When beryllium chloride (P-3m1) is calculated with PBEsol+D3(BJ), the volume is 16.3 Å³/atom. Measurements on BeCl2 (Ibam) find a volume of 22.58 Å³/atom (diffraction).